We ran GGA-PBE on tetragonal CaPbRu$_2$O$_6$ (calcium lead ruthenium oxide) (space group I-42m, no. 121) and found that its calculated density is 7.443 g/cm3, its average nearest-neighbor distance is 2.102 Å, its unit-cell edge length a is 5.506 Å, its cell length c is 8.028 Å and its mean distance d$_{avg}$ of the 8 nearest atoms from the Ca site is 2.590 Å.

We ran PBE+D3(BJ) on tetragonal LiBiO$_2$ (lithium bismuth oxide) (space group P4mm, no. 99) and found that its calculated density is 7.433 g/cm3, its average nearest-neighbor distance is 2.051 Å, its unit-cell edge length a is 3.939 Å, its cell length c is 3.571 Å and its mean distance d$_{avg}$ of the 4 nearest atoms from the Li site is 1.988 Å.

In experiments on TlCrS2 (R3m), a = 3.538, c = 21.92 Å. When TlCrS2 (space group R3m) is calculated with GGA-PBE, the calculated density is 6.035 g/cm3, the average nearest-neighbor distance is 2.587 Å, the unit-cell edge length a is 3.556 Å, the cell length c is 24.16 Å and the mean distance d$_{avg}$ of the 5 nearest atoms from the Tl site is 3.220 Å.

We ran GGA-PBEsol on rhombohedral Li$_2$TaNbS$_6$ (lithium tantalum niobium sulfide) (space group R3, no. 146) and found that its calculated density is 4.216 g/cm3, its average nearest-neighbor distance is 2.377 Å, its unit-cell edge length a is 6.143 Å, its cell length c is 17.36 Å and its mean distance d$_{avg}$ of the 4 nearest atoms from the S site is 2.499 Å.

When CdAl2SnO6 (space group P-6m2) is calculated with r²SCAN, the calculated density is 5.133 g/cm3, the average nearest-neighbor distance is 1.990 Å, the unit-cell edge length a is 3.367 Å, the cell length c is 12.55 Å and the mean distance d$_{avg}$ of the 6 nearest atoms from the Al site is 2.136 Å.

We ran GGA-PBE on monoclinic ordered Ga$_{0.5}$In$_{1.5}$O$_3$ (space group Cm, no. 8) and found that its calculated density is 6.383 g/cm3, its average nearest-neighbor distance is 2.033 Å, its unit-cell edge length a is 11.63 Å, its b is 3.299 Å, its cell length c is 7.183 Å and its conventional-cell β is 105.6 °.

We ran GGA-PBE on TaNbMo3Mn (space group R3m) and found that its calculated density is 10.46 g/cm3, its average nearest-neighbor distance is 2.730 Å, its unit-cell edge length a is 5.173 Å, its cell length c is 12.67 Å and its mean distance d$_{avg}$ of the 6 nearest atoms from the Mo site is 2.586 Å.

When cubic Cs$_2$CdPbBr$_6$ (cesium cadmium lead bromide) (space group Fm-3m, no. 225) (-1% biaxial strain in the (001) plane) is calculated with GGA-PBEsol, the calculated density is 4.925 g/cm3, the average nearest-neighbor distance is 2.989 Å, the minimum first-shell coordination distance d$_{min}$ of Br is 2.706 Å, the first-shell Br bond distance (max.) is 2.940 Å and the strain perpendicular to the (001) plane is 0.551 %.